Simulation summary

According to r2SCAN+rVV10, the (60-1) facet of Sn<sub>5</sub>Se<sub>6</sub> (C2/m, No. 12) (remark: perhaps lowered by a distortion) has a surface energy γ of 0.3 J m-2.
At the G0W0@r2SCAN (with r2SCAN's spin-orbit coupling added) level, BaCaSn (Pnma) shows a theoretical spin-orbit-corrected G0W0 minimum direct gap of 0.75 eV and a theoretical minimum direct gap minus fundamental gap from G0W0 with spin-orbit coupling of 0.06 eV.
At the GW (G0W0@HSE06) level, anti-K2NiF4-type Sr<sub>4</sub>Sb<sub>2</sub>O shows a theoretical electronic band gap of 2.1 eV.
At the HSE06 hybrid DFT level, GaNb2VO8 (P21212) shows a theoretical electronic band gap of 2.5 eV.
At the r2SCAN+rVV10 level, the (130) facet of MgCaSrP<sub>2</sub> (Cmc2<sub>1</sub>, No. 36) shows a surface energy γ of 0.9 J m-2.
At the r2SCAN meta-GGA level, Pt<sub>2</sub>Co<sub>3</sub> (Fdd2, No. 43) shows a ΔH<sub>f</sub> of 0.0 eV/atom.
At the DFT-LDA level, Rh<sub>3</sub>LaB<sub>2</sub> (P6/mmm, No. 191) (compare: mixture) shows a volume in the local-density approximation of 13.07 Å3/atom and a LDA-calculated formation enthalpy ΔH<sub>f</sub> at 0 K of -0.694 eV/atom. In experiments on it, the volume is 13.63 Å³/atom (diffraction).
At the optB86b-vdW level, CdHf (P4/nmm, No. 129) shows a net magnetization of 0.0 μB/atom.
At the HSE06 hybrid DFT level, InSbTe<sub>3</sub> (R3m, No. 160) shows a theoretical electronic band gap of 0.3 eV.
According to r2SCAN meta-GGA, the (311) facet of PoO<sub>2</sub> (Fm-3m, No. 225) has a surface energy γ of 0.6 J m-2.
According to HSE06 hybrid DFT, Sc<sub>2</sub>MgS<sub>4</sub> thiospinel has a theoretical electronic band gap of 2.6 eV. Experiment gives it a band gap of 3.0 eV (powder, 300 K, optical).
At the AFQMC on cohesion (with the RPA's size correction) level, NaGe<sub>2</sub>N<sub>3</sub> (Cmc2<sub>1</sub>, No. 36) shows a cohesive energy from auxiliary-field quantum Monte Carlo of 4.30 eV/atom and a correlation fraction of the cohesive energy (E<sub>coh</sub>^corr/E<sub>coh</sub>) of 49 %.
At the r2SCAN meta-GGA level, NbRuO<sub>4</sub> (C2/m, No. 12) (spin polarization neglected) shows an average volume per atom of 11 Å3/atom.
At the PBEsol+DMFT at 600 K with a fixed double counting, paramagnetic level, V2SiC (P63/mmc) shows a theoretical paramagnetic-phase band gap from dynamical mean-field theory of 0.0 eV, a DMFT quasiparticle mass enhancement m*/m<sub>b</sub> of 1.19, an electronic specific heat coefficient γ per formula unit from dynamical mean-field theory of 6.5 mJ/(mol K²), a largest single-axis instantaneous local moment from dynamical mean-field theory of 1.77 μB and a largest dynamically screened local magnetic moment along a single axis in the paramagnetic phase (DMFT) of 0.10 μB.
At the r2SCAN meta-GGA level, the (331) surface of C15 CaPt2 (Fd-3m) shows a work function Φ of 3.4 eV.
According to r2SCANh, Pb<sub>3</sub>GeO<sub>5</sub> (P2<sub>1</sub>, No. 4) has a theoretical smallest direct gap of 3.49 eV, a calculated density of 8.30 g/cm3 and a ΔE vs. competing phases of -2 meV atom⁻¹.
According to r2SCAN meta-GGA, AlB2-type MgB<sub>2</sub> (P6/mmm, No. 191) has a bulk elastic modulus of 153 GPa. Experimentally, it has a bulk modulus of 142.5 GPa (ceramic, resonant ultrasound spectroscopy).
At the r2SCAN meta-GGA level, CsAsTeO<sub>6</sub> (Imma, No. 74) shows a shear modulus μ of 105 GPa and a Young's modulus E of 253 GPa.
At the r2SCAN meta-GGA level, the (001) facet of RuLa<sub>2</sub>NaO<sub>6</sub> (P2<sub>1</sub>/c, No. 14) (remark: may be polar) shows a surface energy γ of 1.3 J m-2.
At the r2SCAN meta-GGA level, LaPdAl3 (I4mm) shows a calculated density of 5.30 g/cm3, a ΔE vs. competing phases of -16 meV atom⁻¹, an atomisation energy per atom of 4.51 eV/atom and an electronic DOS g(E<sub>F</sub>) of 0.47 per eV per atom.
At the r2SCAN meta-GGA level, spinel ZnIn2O4 (Fd-3m) shows a calculated density of 6.71 g/cm3, a ΔE vs. competing phases of 33 meV atom⁻¹ and an atomisation energy per atom of 4.28 eV/atom.
At the r2SCAN+U level, TaVO4 (I41md) shows a calculated density of 7.38 g/cm3 and a ΔE vs. competing phases of -46 meV atom⁻¹.
According to HSE06 hybrid DFT, MgGeP<sub>2</sub> (I-42d, No. 122) has a theoretical smallest direct gap of 2.11 eV and a theoretical energy gap including spin-orbit interaction of 2.10 eV. When MgGeP2 (sphalerite, F-43m) is measured, the band gap is 2.0 eV.
At the r2SCAN meta-GGA level, the (510) facet of monoclinic FeGe shows a surface energy γ of 1.3 J m-2.
At the r2SCAN meta-GGA level, SrLaMnSbO6 (Pc) shows a shear modulus μ of 64 GPa and a Young's modulus E of 166 GPa.
At the r2SCAN meta-GGA level, Cu<sub>2</sub>GeTe<sub>2</sub>Se (Imm2, No. 44) shows an average volume per atom of 25 Å3/atom.
At the r2SCAN meta-GGA level, the (01-12) facet of ZnSr<sub>3</sub>Sb<sub>2</sub>O<sub>9</sub> (P-3m1, No. 164) shows an ionization energy of 6.0 eV.
At the r2SCAN+DMFT at 600 K with a fixed double counting, paramagnetic level, Ti<sub>6</sub>C<sub>3</sub>O<sub>2</sub> (C2/m, No. 12) shows a theoretical paramagnetic-phase band gap from dynamical mean-field theory of 0.0 eV, a DMFT quasiparticle mass enhancement m*/m<sub>b</sub> of 1.15, an electronic specific heat coefficient γ per formula unit from dynamical mean-field theory of 9.4 mJ/(mol K²), an instantaneous on-site magnetic moment m<sub>inst</sub> (DMFT) of 1.516 μB and a long-lived local magnetic moment (DMFT) of 0.08 μB.
At the r2SCANh level, VTi<sub>2</sub>O<sub>4</sub> (Fdd2, No. 43) shows a ΔH<sub>f</sub> of -3.0 eV/atom.
According to r2SCAN meta-GGA, the (10-11) facet of Al<sub>3</sub>Pd<sub>4</sub>Ge (R3, No. 146) has a surface energy γ of 1.3 J m-2.
At the r2SCAN meta-GGA level, the (311) facet of Zn<sub>2</sub>Ca<sub>6</sub>N (Fm-3m, No. 225) shows a work function Φ of 2.8 eV.
According to r2SCAN meta-GGA, ZnTiHfN (Cmcm, No. 63) has a ΔH<sub>f</sub> of -1.2 eV/atom.